First-principles data

GGA-PBE gives Nb3Sn (space group Pm-3m, no. 221) a volume per atom of 19.1 Å³/atom. In experiments on Nb3Sn (Pm-3n), the volume is 18.42 Å³/atom (diffraction).
GGA-PBEsol predicts that Ba2LiScO4 (space group P4/mmm, no. 123) has a volume per atom of 16.9 Å³/atom.
GGA-PBE gives ReTeMo2O12 (space group I4mm, no. 107) a volume per atom of 14.0 Å³/atom.
PET-OMat-S (machine-learned potential) predicts that perovskite KZnF3 (-0.75% axial strain in the [001] direction) has a volume per atom of 14.0 Å³/atom. In experiments on unstrained KZnF3 (Pm-3m), the volume is 13.29 Å³/atom (diffraction).
MACE-MPA-0 (machine-learned potential) predicts that B1 FeO (NaCl-type starting structure) has a volume per atom of 11.1 Å³/atom. In the lab, it shows a volume of 10.12 Å³/atom (298 K, diffraction).
SevenNet-l3i5 (machine-learned potential) gives TiCo6Si6 (space group P6/mmm) a volume per atom of 11.8 Å³/atom.
GGA-PBE predicts that MgBi2O5 (space group Cmcm) (at 9 GPa) has a volume per atom of 15.2 Å³/atom.
GGA-PBEsol predicts that Al2O3 (space group R3m) has a volume per atom of 9.1 Å³/atom. Measurements on Al2O3 (R-3c) find a volume of 8.49 Å³/atom (diffraction).
GGA-PBEsol gives InGa2AlP4 (space group Cm) a volume per atom of 21.4 Å³/atom.
GGA-PBE predicts that ordered K0.5Rb1.5NiO2 (space group Amm2, no. 38) (-1.2% (001) biaxial strain) has a volume per atom of 22.6 Å³/atom.
GGA-PBE gives PdTe2 (space group Pa-3) (at 1 GPa) a volume per atom of 25.4 Å³/atom. As measured, PdTe2 (P-3m1) at ambient pressure has a volume of 23.90 Å³/atom (113 K, diffraction).
PET-OMAD-S (machine-learned potential) gives NbMoN2 (space group P-3m1) (at 5 GPa) a volume per atom of 10.0 Å³/atom.
PET-OMat-S (machine-learned potential) predicts that NbInBi (space group Cc, no. 9) has a volume per atom of 24.1 Å³/atom.
MACE-MPA-0 (machine-learned potential) predicts that VTaC2 (space group P-6, no. 174) (-1.2% (11-20) biaxial strain) has a volume per atom of 11.0 Å³/atom.
GGA-PBE gives TbNi4Pb6 (space group I-42m) a volume per atom of 22.0 Å³/atom.
LDA predicts that B1 ScAs (+1% (001) biaxial strain) has a volume per atom of 19.5 Å³/atom. Measurements on unstrained ScAs (Fm-3m) find a volume of 20.39 Å³/atom (diffraction).
CHGNet 0.3.0 (machine-learned potential) gives wurtzite GaP (space group P63mc, no. 186) (+1.6% axial strain in the [11-20] direction) a volume per atom of 20.9 Å³/atom. Experiment gives unstrained GaP (F-43m) a volume of 20.24 Å³/atom (diffraction).
CHGNet 0.3.0 (machine-learned potential) predicts that PdO2 (space group P42/mnm, no. 136) (4 GPa) has a volume per atom of 10.9 Å³/atom.
PBE+D3 predicts that Cd5SnS2Se4 (space group P3m1, no. 156) has a volume per atom of 28.5 Å³/atom.
GGA-PBE predicts that MgZn4S5 (space group R3m) (+0.5% biaxial strain in the (0001) plane) has a volume per atom of 20.9 Å³/atom.
PET-OMat-S (machine-learned potential) predicts that Pb3S2Se (space group I4/mmm, no. 139) (+0.5% (001) biaxial strain) has a volume per atom of 28.3 Å³/atom.
GGA-PBE predicts that AgNi2Al (space group P3m1, no. 156) has a volume per atom of 13.6 Å³/atom.
GGA-PBE gives NbP (space group P63/mmc, no. 194) (optimized from the NiAs prototype) a volume per atom of 15.9 Å³/atom.
GGA-PBE gives zincblende InN a volume per atom of 16.1 Å³/atom. When InN (P63mc) is measured, the volume is 15.39 Å³/atom (diffraction).